Simulation summary

According to MACE-MPA-0 (machine-learned potential), Ba₂SrSn₃O₉ (space group P3̄m1) (remark: without LO-TO splitting) has a highest phonon wavenumber at q = 0 (without LO–TO splitting) of 710 cm⁻¹.

At the PET-OMat-S (machine-learned potential) level, NbV (space group Pm3̄m) (on the lattice of NbW) (remark: without LO-TO splitting) shows a highest phonon wavenumber at q = 0 (without LO–TO splitting) of 204 cm⁻¹.

At the MACE-MPA-0 (machine-learned potential) level, gamma-TiH (space group P4₂/mmc) (+1.2% biaxial strain in the (001) plane) (remark: without LO-TO splitting) shows a highest phonon wavenumber at q = 0 (without LO–TO splitting) of 1415 cm⁻¹.

According to DFT (PBEsol), Ag₂CuSn (space group P3m1) (remark: without LO-TO splitting) has a highest phonon wavenumber at q = 0 (without LO–TO splitting) of 196 cm⁻¹.

According to GFN1-xTB (tight binding), ordered Si₀.₅Ge₀.₅ (space group Cm) (at 0.5 GPa) (remark: without LO-TO splitting) has a highest phonon wavenumber at q = 0 (without LO–TO splitting) of 435 cm⁻¹. Measurements on Si0.5Ge0.5 (diamond-type random alloy, Fd-3m) find a highest zone-centre phonon of 490 cm⁻¹ (film, 300 K, Raman scattering).

According to DFT (PBE), Al₄PN₃ (space group P4̄3m) (on the lattice of Ga4PN3) (remark: without LO-TO splitting) has a highest phonon wavenumber at q = 0 (without LO–TO splitting) of 544 cm⁻¹.

At the RPBE level, Cu2O (space group Pn-3m) (remark: without LO-TO splitting) shows a highest phonon wavenumber at q = 0 (without LO–TO splitting) of 582 cm⁻¹. As measured, it has a highest zone-centre phonon of 605 cm⁻¹ (cuprite, single crystal, infrared reflectance with Kramers-Kronig transformation).

According to PET-OMat-S+D3(BJ) (machine-learned potential), ordered Ga₀.₈Al₀.₂P (space group R3m) (remark: without LO-TO splitting) has a highest phonon wavenumber at q = 0 (without LO–TO splitting) of 458 cm⁻¹.

According to PET-MAD-S 1.6 (machine-learned potential), Al₄C₂Si (space group R3m) (remark: without LO-TO splitting) has a highest phonon wavenumber at q = 0 (without LO–TO splitting) of 826 cm⁻¹.

According to DFT (PBE), L12 Fe₃Pt (space group Pm3̄m) (+1% biaxial strain in the (001) plane) (remark: without LO-TO splitting) has a highest phonon wavenumber at q = 0 (without LO–TO splitting) of 272 cm⁻¹.

At the PET-OMAD-S (machine-learned potential) level, ordered InP₀.₂₅As₀.₇₅ (space group P4̄3m) (remark: without LO-TO splitting) shows a highest phonon wavenumber at q = 0 (without LO–TO splitting) of 295 cm⁻¹.

According to PET-OMAD-S+D3(BJ) (machine-learned potential), a sheet of BiSbTe3 (-3% biaxial strain in its plane) (remark: without LO-TO splitting) has a highest phonon wavenumber at q = 0 (without LO–TO splitting) of 190 cm⁻¹.

According to DFT (LDA), K2TaNbO6 (space group Fm-3m) (remark: without LO-TO splitting) has a highest phonon wavenumber at q = 0 (without LO–TO splitting) of 928 cm⁻¹.

At the PBE+D3(BJ) level, ordered LaCl₁.₅I₁.₅ (space group Amm2) (remark: without LO-TO splitting) shows a highest phonon wavenumber at q = 0 (without LO–TO splitting) of 213 cm⁻¹.

At the DFT (PBE) level, Sn₅C₃ (space group P4̄3m) (remark: without LO-TO splitting) shows a highest phonon wavenumber at q = 0 (without LO–TO splitting) of 455 cm⁻¹.

According to DFT (PBEsol), ordered Hf₀.₅Zr₀.₅N (space group P6̄m2) (-2.4% biaxial strain in the (0001) plane) (remark: without LO-TO splitting) has a highest phonon wavenumber at q = 0 (without LO–TO splitting) of 661 cm⁻¹.

According to DFT (LDA), P (space group Cmce) (remark: without LO-TO splitting) has a highest phonon wavenumber at q = 0 (without LO–TO splitting) of 456 cm⁻¹. As measured, it has a highest zone-centre phonon of 467 cm⁻¹ (orthorhombic A17 black phosphorus, Raman).

At the DFT (LDA) level, ordered Sn₀.₅Ge₀.₅O₂ (space group Cmmm) (-2% biaxial strain in the (001) plane) (remark: without LO-TO splitting) shows a highest phonon wavenumber at q = 0 (without LO–TO splitting) of 832 cm⁻¹.

According to DFT (PBEsol), ordered Ge₀.₂₅Si₀.₇₅ (space group P4̄m2) (+3.6% biaxial strain in the (100) plane) (remark: without LO-TO splitting) has a highest phonon wavenumber at q = 0 (without LO–TO splitting) of 468 cm⁻¹. When Ge0.25Si0.75 (diamond-type random alloy, Fd-3m) is measured, the highest zone-centre phonon is 502 cm⁻¹ (film, 300 K, Raman scattering).

According to DFT (LDA), fluorite-type CoSi₂ (space group Fm3̄m) (+1% biaxial strain in the (001) plane) (remark: without LO-TO splitting) has a highest phonon wavenumber at q = 0 (without LO–TO splitting) of 355 cm⁻¹.

At the PET-OMat-S (machine-learned potential) level, ZrWSi4 (space group Amm2) (remark: without LO-TO splitting) shows a highest phonon wavenumber at q = 0 (without LO–TO splitting) of 405 cm⁻¹.

At the DFT (r2SCAN) level, HgInGaTe₄ (space group I4̄) (+2.25% biaxial strain in the (001) plane, other dimensions held) (remark: without LO-TO splitting) shows a highest phonon wavenumber at q = 0 (without LO–TO splitting) of 197 cm⁻¹.

At the DFT (PBEsol) level, TiSi (space group Cmmm) (remark: without LO-TO splitting) shows a highest phonon wavenumber at q = 0 (without LO–TO splitting) of 364 cm⁻¹.

According to PET-OMAD-S (machine-learned potential), CaMgW2O8 (space group I-4) (remark: without LO-TO splitting) has a highest phonon wavenumber at q = 0 (without LO–TO splitting) of 892 cm⁻¹.